First-principles data

Crystal	Space group	Theory	Volume [Å³/atom]	measured
CaBiO3	C2/m	DFT (r2SCAN)	14.8	-
NaBa$_4$Mn$_2$O$_9$	#150	r2SCAN+U	14.9	-
Na$_3$UV$_2$S$_6$	#12	DFT (r2SCAN)	19.8	-
cubic Laves phase Au$_2$Pb	-	DFT (r2SCAN)	21.7	volume 20.75 Å³/atom (diffraction)
ScTiCo$_4$	#216	DFT (r2SCAN)	13.1	-
Sr$_3$Pd$_2$Au$_2$Ge$_4$	#71	DFT (r2SCAN)	22.7	-
Nb$_3$Rh$_2$Ir$_3$	#47	DFT (r2SCAN)	15.3	-
CsTmZnTe$_3$	#63	r2SCAN+rVV10	34.9	volume 34.86 Å³/atom (153 K, diffraction)
Na2Ag3Br8	C2/m	r2SCAN+rVV10	28.6	-
Co₂Si₂Sm	#139	DFT (r2SCAN)	14.9	-
C$_5$H$_{11}$Cl$_2$N$_3$	#4	r2SCAN+rVV10	9.8	volume 10.08 Å³/atom (150 K, diffraction)
BaCaAg2As2	P-3m1	r2SCAN+rVV10	24.4	-